[PBE] U₃Rb₃Se₂S₄ (space group C2/m): formation enthalpy = -1.3 eV/atom
[r²SCAN] Co₂SrH₇ (space group Cmmm): formation enthalpy = -0.1 eV/atom
[HSE06] Au₂PbF₈ (space group P422): formation enthalpy = -1.5 eV/atom
[r²SCAN] LuLaSe₂ (space group R3̄m): formation enthalpy = -2.0 eV/atom
[r²SCAN+U] IrNiO₄ (space group I4₁md): formation enthalpy = -1.0 eV/atom
[r²SCAN] SnTl₄Se₃S (space group P1̄): formation enthalpy = -0.5 eV/atom
[r²SCAN+rVV10] Hg₄OF₂ (space group Fdd2): formation enthalpy = -0.9 eV/atom
[r²SCAN] SrCaSi2N4 (space group Pc): formation enthalpy = -1.4 eV/atom
[r²SCAN] LiVSe2 (space group P-3m1): formation enthalpy = -1.2 eV/atom
[r²SCAN+U] FeTiO3 (space group P-1): formation enthalpy = -2.6 eV/atom [observed: FeTiO3 (R-3): formation enthalpy = -1237 kJ/mol (298 K, Kubaschewski's thermochemical tables)]
[PBE] Ti2FeCoSb2 (space group I-42d): formation enthalpy = -0.5 eV/atom
[r²SCAN+rVV10] NbCsBr₃ (space group P6̄m2): formation enthalpy = -1.4 eV/atom
[r²SCAN] RhSiP (space group Pmn2₁): formation enthalpy = -0.6 eV/atom
[r²SCAN] TlGeCl₃ (space group R3m): formation enthalpy = -1.0 eV/atom
[r²SCAN] CoFeMn₄Ge₄ (space group Pmm2): formation enthalpy = -0.1 eV/atom
[r²SCAN] Al₅LiP₄Te₂ (space group Pmc2₁): formation enthalpy = -0.7 eV/atom